Formula, Space group, System, Theory, Remark, Result, experimental value
rhombohedral Mo7TaHf4, R-3m, -, r²SCAN, -, density 11.95 g/cm³; energy above competing phases -11 meV/atom; cohesive energy 6.24 eV/atom; states at Fermi level 0.51 per eV per atom, -
tetragonal Cs2NpO4 (dicesium neptunate), I4/mmm, -, r2SCAN+U, -, volume 20.5 Å³/atom, -
orthorhombic V2NbCu7Li2Te12 (111), Cmm2, -, r²SCAN, -, surface energy 0.41 J/m2, -
orthorhombic POBr (101), P2_12_12_1, -, r2SCAN+rVV10, -, surface energy 0.13 J/m2, -
cubic Al2NiLi (111), Fm-3m, non-spin-polarized, r²SCAN, -, work function 3.38 eV, -
rhombohedral Rh3Mg2Sb, R-3m, -, PBEsol, -, shear modulus 59 GPa; Young's modulus 155 GPa, -
orthorhombic GeAsSe, Pnna, -, r2SCAN+D4, -, volume 25.9 Å³/atom, volume 24.94 Å³/atom (diffraction)
PrNi2B2C, I4/mmm, -, r²SCAN, -, volume 11.4 Å³/atom, -
monoclinic ZnIr5NiLi3, Cm, -, r²SCAN, the magnetic order is undecided, net moment 0.01 μB/atom, -
orthorhombic Y5Ge6, Cmmm, -, r²SCAN, -, ratio of the second-greatest to the greatest of the three principal plasma energies 0.53; share of sunlight that a flat surface absorbs 48 %; transmittance of daylight through a film 200 nm thick 0.00 %; plasmonic quality −ε1/ε2 at 555 nm 0.00; reflectance at 555 nm 45 %; contrast of the reflectance between polarisations at 555 nm 5 points, -
orthorhombic Be5Si2N6, C222, -, HSE06, -, calculated band gap 4.43 eV, -
orthorhombic NbCu3Te2S2, Cmm2, -, r²SCAN, -, volume 23.5 Å³/atom, -